| Formula | Symmetry | System | Functional | Remark | Result | observed |
|---|---|---|---|---|---|---|
| fcc Rh | - | (111) slab, film thickness 4.4 Å | DFT (PBE) | - | E<sub>vac</sub> − E<sub>F</sub> 5.15 eV | work function = 5.6 eV ((111) face) |
| TaWGe<sub>2</sub>Si<sub>2</sub> | Amm2, no. 38 | - | MACE-MPA-0 (machine-learned potential) | - | isotropic shear modulus μ (Hill approximation) 132.3 GPa; Young's modulus E in the Hill approximation 322.3 GPa; Poisson's ratio (Voigt–Reuss–Hill average) 0.218; v<sub>L</sub> (polycrystal) 5.873 km/s; polycrystalline shear wave velocity 3.525 km/s; Debye temperature from elastic constants 473.7 K | - |
| Ba2SnO4 | I4/mmm | In substituting for Sn, 1 in 5 | PET-OMat-S (machine-learned potential) | - | substitution energy E<sub>sub</sub> 1.71 eV | - |
| Sc<sub>5</sub>AlN<sub>6</sub> | C2/m, no. 12 | - | DFT (PBE) | - | volume 11.0 Å³ per atom | - |
| Ba<sub>2</sub>YCu<sub>3</sub>O<sub>8</sub> | P4/mmm, no. 123 | La on the Ba site (La<sub>Ba</sub>), 1 in every 4 substituted | r2SCAN meta-GGA | doubtful: it includes the strain energy of another functional's geometry | substitution energy E<sub>sub</sub> -3.64 eV | - |
| TaNb<sub>3</sub>N<sub>4</sub> | Imm2, no. 44 | Bi on the Nb site (Bi<sub>Nb</sub>) (site 2 of 2), Bi doping level: 16.7% | optB88-vdW | doubtful: the average over energy may be far from the value at the Fermi level itself, and can even change the other way | D(E) averaged from about 0.4 eV below to about 0.4 eV above E<sub>F</sub> 0.247 states/eV per atom | - |
| Cu | Fm-3m, no. 225 | (110) slab, film thickness 5.0 Å | DFT (PBE) | - | E<sub>vac</sub> − E<sub>F</sub> 4.24 eV | work function = 4.5 eV (single crystal, (110) face, angle-resolved photoemission) |
| phenacite-type Ge<sub>3</sub>N<sub>4</sub> | - | (0001) slab, film thickness 7.7 Å | DFT (PBE) | - | E<sub>vac</sub> − E<sub>CBM</sub> 5.06 eV | - |
| GaAlN<sub>2</sub> | R3m, no. 160 | (11-20) slab, film thickness 6.3 Å | DFT (PBEsol) | - | surface energy γ 2.16 J/m2 | - |
| cubic CdTe | - | neutral Cd on the Te site (Cd<sub>Te</sub>), 32-atom supercell | HSE06 hybrid DFT | doubtful | total spin moment per cell 2 μB | - |
| hexagonal-diamond Ge | P63/mmc | (0001) surface, 13.2 Å film, hydrogen-capped | PET-MAD-S 1.6 (machine-learned potential) | - | E<sub>surf</sub> with the bulk solid and H<sub>2</sub> molecules as reference states 0.346 J/m2 | - |
| ZrWC<sub>2</sub> | - | film, in (11-20) orientation,, slab thickness of about 9 Å, indexed in the ordered cell, W atoms nearest the surface replaced with Nb | DFT-LDA | - | calculated bandgap energy 0.00 eV | - |
| Hg3SeTe2 | P3m1 | (11-20) surface, 6.8 Å film | HSE06 hybrid DFT | - | calculated bandgap energy 1.38 eV | - |
| Co<sub>9</sub>Pd<sub>5</sub> | P3m1, no. 156 | - | EAM (force field) | - | isotropic shear modulus μ (Hill approximation) 57.11 GPa; Young's modulus E in the Hill approximation 154.8 GPa; elastic modulus C<sub>11</sub> 265.3 GPa; elastic modulus C<sub>12</sub> 158.4 GPa; elastic modulus C<sub>13</sub> 120.8 GPa; elastic modulus C<sub>33</sub> 272.6 GPa | - |
| rock-salt InN | Fm-3m, no. 225 | neutral In monovacancy (V<sub>In</sub>), In-rich case, periodic cell with 32 atoms | DFT (PBEsol) | - | E<sub>f</sub> 3.94 eV | - |
| In6P4SbAs | Pm | neutral Sb-on-In antisite (site 1 of 6), 24-atom cell | DFT (PBEsol) | - | average nearest-neighbor outward relaxation at the defect site 0.090 angstrom; maximum atomic displacement in the host lattice 0.120 angstrom | - |
| Sc<sub>2</sub>InAlGaN<sub>5</sub> | Cm, no. 8 | - | DFT (PBE) | - | mean nearest-neighbour (NN) distance of aluminum for a coordination number of 5 2.114 angstrom; mean nearest-neighbour (NN) distance of gallium for a coordination number of 5 2.109 angstrom | - |
| In2SeS | Cm | - | SevenNet-l3i5+D3(BJ) (machine-learned potential) | - | volume 28.2 Å³ per atom | - |
| Cu2O | Pn-3m | N substituting for O, 6.25% N | DFT (PBEsol) | - | calculated widest gap in the density of states around E<sub>F</sub> 0.540 eV; calculated electronic gap between occupied and empty levels 0.000 eV | undoped Cu2O (cubic, Pn-3m): band gap = 2.17 eV (298 K) |
| KAgAlF<sub>5</sub> | Pmmm, no. 47 | - | DFT (PBEsol) | - | static dielectric constant κ 9.0 | - |
| ZrTe<sub>2</sub> | P-3m1, no. 164 | - | PBE+D3(BJ) | - | volume 28.1 Å³ per atom | - |
| NiSi | Pmmn, no. 59 | (100) slab, film thickness 8.9 Å | DFT (PBEsol) | - | E<sub>vac</sub> − E<sub>F</sub> 4.84 eV | NiSi (Pnma): work function = 4.7 eV |
| alpha-ZrSi | Pnma | (001) surface, 10.6 Å film | DFT (PBEsol) | - | D(E) averaged from about 0.2 eV below to about 0.2 eV above E<sub>F</sub> 0.690 states/eV per atom | - |
| GaAl2AsP2 | Imm2 | - | MACE-MPA-0+D3(BJ) (machine-learned potential) | - | formation enthalpy -0.48 eV per atom | - |
| bcc K | - | (001) slab, film thickness 10.4 Å | r2SCAN meta-GGA | doubtful | D(E) averaged from about 0.2 eV below to about 0.2 eV above E<sub>F</sub> 0.999 states/eV per atom | - |
| MgZn<sub>3</sub>F<sub>8</sub> | Immm, no. 71 | - | vdW-DF-cx | doubtful | hole effective mass (harmonic mean over directions) 2.377 m₀ | - |
| Sc<sub>4</sub>AlN<sub>5</sub> | Immm, no. 71 | (010) slab, film thickness 4.4 Å | r2SCAN meta-GGA | - | calculated minimum direct band gap 1.202 eV | - |
| Co<sub>6</sub>Ni<sub>2</sub>Si<sub>3</sub>Ge | Pm, no. 6 | - | r2SCAN meta-GGA | - | magnetization M 0.39 μ_B/atom | - |
| InLiO | P4/mmm, no. 123 | (110) slab, film thickness 4.1 Å | DFT (PBE) | doubtful: it includes the strain energy of another functional's geometry | surface energy γ 0.35 J/m2 | - |
| HfMoN2 | P-6m2 | - | DFT (PBEsol) | - | bulk modulus B 263 GPa | - |
| W<sub>2</sub>SSe<sub>3</sub> | Pmn2<sub>1</sub>, no. 31 | two-dimensional structure, 3-layer | DFT-LDA | - | calculated bandgap energy 0.83 eV | - |
| LaSn<sub>4</sub> | Cmcm, no. 63 | - | r2SCAN meta-GGA | - | D(E) averaged from about 0.4 eV below to about 0.4 eV above E<sub>F</sub> 0.492 states/eV per atom | - |